With PBE+D3(BJ), we obtain for Cs₂Cu₂Br₃Cl₃ [#42] a volume per atom of 28 A^3/atom. With SevenNet-0 (machine-learned potential), we obtain for ordered ZnS₀.₅Se₀.₅ [#156] a volume per atom of 22 A^3/atom. Calculations on Mg8S4Te3Se [P3m1] with DFT-PBE yield a volume per atom of 27 A^3/atom. With PET-OMat-S (machine-learned potential), we obtain for PtCo₃CuAl₃ [#99] a volume per atom of 12 A^3/atom. With SevenNet-l3i5 (machine-learned potential), we obtain for In₂GaAlO₆ [#8] ((100) in-plane biaxial strain of -3.6%) a volume per atom of 12 A^3/atom. With WC, we obtain for rhombohedral BaTiO₃ a volume per atom of 13 A^3/atom. Experimentally, it has a volume of 12.84 Å³/atom (diffraction). Calculations on Cs [#229] with r2SCAN+SOC yield a volume per atom of 123 A^3/atom. In the lab, it shows a volume of 111.66 Å³/atom (78 K, diffraction). With DFT-PBE, we obtain for Co₃NiSi₈ [#12] a volume per atom of 13 A^3/atom.